orthorhombic MgNi2Bi4 [Cmcm, no. 63], neutral Bi-site vacancy, 8f position, fractional coordinates 0, 0.44, 0.62, bismuth-rich environment by r2SCAN+rVV10 => unrelaxed defect formation energy 1.71 eV, net magnetic moment change Δμ 0.0 Bohr magnetons
β-Si3N4, Ti–H defect pair (Ti_Si–H_i) by DFT (r2SCAN) => donor level (+/0) above Ev 2.39 eV, acceptor level (0/−) above Ev 2.08 eV, double acceptor level (−/2−) above Ev 4.19 eV
LaF3 [P-3c1], (10-11) surface, ending in F over half a plane of F, half a plane of F and La, from the bulk band edges by DFT (r2SCAN) => valence band maximum below the vacuum level 8.8 eV [experimental value: LaF3 (P-3c1): ionisation energy = 11.7 eV (film, ultraviolet photoemission threshold)]
Bi3ScS6 [R-3] by r2SCAN+rVV10 => ΔEf -0.8 eV/atom
cubic ordered GaSb0.75As0.25 [P-43m, no. 215], Sb antisite on the Ga site, growth conditions most conducive to defect formation by r2SCAN+rVV10 with HSE06 band edges (remark: further charges may be stable) => formation energy in the +2 charge state with the Fermi level at the valence band maximum 1.04 eV, formation energy in the +1 charge state with the Fermi level at the valence band maximum 1.21 eV
GdPt2Sn [P63/mmc] by DFT (r2SCAN) => Pt–Sn nearest-neighbor distance 2.74 Å, Gd–Pt nearest-neighbor distance 3.02 Å
Cs3HgCl5 [Pnma], (001) surface, ending in Cl over Cl and 2 Cs, from the bulk band edges by hybrid DFT (HSE06) => valence band maximum below the vacuum level 7.7 eV
SrRhGeN [P4/nmm], (100) surface, ending in SrRhGeN over SrRhGeN by DFT (r2SCAN) => workfunction 3.5 eV
hexagonal ordered Ba0.5Ca0.5As [P-6m2, no. 187], (0001) surface, terminated by half a plane of Ba over As, from the bulk band edges by r2SCAN+rVV10 (remark: The ionisation energy lies outside the usual range, so it may be wrong) => electron affinity 1.2 eV
trigonal Ca3SeS2 [P-3m1, no. 164], (10-10) surface, terminated by half a plane of CaSe over CaS, from the bulk band edges by hybrid DFT (HSE06) => valence band maximum below the vacuum level 5.3 eV
cubic ordered Cd0.75Zn0.25S [P-43m, no. 215], S antisite on the Cd site, growth conditions most conducive to defect formation by r2SCAN with HSE06 band edges (remark: further charges may be stable) => formation energy (EF = Eg/2) 2.04 eV
rhombohedral Zn3GaAlSe6 [R3, no. 146], Zn-site vacancy, growth conditions most conducive to defect formation by r2SCAN with HSE06 band edges => formation energy (EF = Eg/2) 0.81 eV
10H-ZnS, N at the S position, 2b site (1/3, 2/3, 0.88), under the growth conditions most favorable for the defect by r2SCAN with HSE06 band edges (remark: further charges may be stable) => formation energy in the -1 charge state with the Fermi level at the valence band maximum 3.21 eV
2H-WS2 [P63/mmc], C on S's site next to Mo on W's site by hybrid DFT (HSE06) => net spin moment at charge 0 0 Bohr magnetons, net spin moment at charge -1 1 Bohr magnetons, net spin moment at charge -2 0 Bohr magnetons
hexagonal Y5Ge3O [P6_3/mcm, no. 193], O_i diffusion, path: the easiest that leads in all three directions by r2SCAN on a learned potential's paths => energy barrier for 3D migration 1.36 eV
ilmenite-type ZnGeO3, Zn-site vacancy by r2SCAN with HSE06 band edges => number of unpaired electrons in the +3 charge state 1, number of unpaired electrons in the +2 charge state 2, number of unpaired electrons in the -1 charge state 1, number of unpaired electrons in the -2 charge state 0.00
polar orthorhombic HfO2 [Pca2_1, no. 29], Ta–Zr defect pair (Ta_Hf–Zr_Hf) by DFT (r2SCAN) => E_bind for (Ta_Hf–Zr_Hf)^+ formed from Ta_Hf^+ + Zr_Hf^0 (energy released on pairing) 0.02 eV, E_bind for (Ta_Hf–Zr_Hf)^0 formed from Ta_Hf^0 + Zr_Hf^0 (energy released on pairing) 0.02 eV, E_bind for (Ta_Hf–Zr_Hf)^- formed from Ta_Hf^- + Zr_Hf^0 (energy released on pairing) 0.04 eV
cubic La21Mn8C12Bi7 [Fm-3m, no. 225], (100) surface, terminated by half a plane of C over 4 La by DFT (r2SCAN) => workfunction 2.8 eV
orthorhombic Al2SiO5 [Pnnm, no. 58], B at the Si position by r2SCAN with HSE06 band edges => acceptor level (0/−) above Ev 2.24 eV, acceptor level (0/−) below Ec 4.59 eV
monoclinic NiSi3P3 [P2_1, no. 4], (100) surface, terminated by half a plane of Si over 2 P and, on the other side, terminated by half a plane of Si over SiP by DFT (r2SCAN) => surface energy averaged over both terminations 0.88 J/m2, average isotropic surface stress (positive = tensile) 3.2 N/m
MnGaSn [I4/mmm], (101) surface, ending in half a plane of Ga over half a plane of Mn, half a plane of Ga and Sn by DFT (r2SCAN) => magnetization integrated within the sphere around each topmost Mn atom 3.85 Bohr magnetons
trigonal Mo(PO4)2 [P-3m1, no. 164] by r2SCAN+rVV10 => mean atomic volume 12 Å3/atom
orthorhombic HoPdGa [Pnma, no. 62], (100) surface, terminated by Ho over Ga by DFT (r2SCAN) => directionally averaged tensile surface stress 0.4 N/m
stannite Cu2CoSiS4, (001) surface, terminated by half a plane of Cu over 2 S by DFT (r2SCAN) => magnetization integrated within the sphere around each topmost Co atom 2.30 Bohr magnetons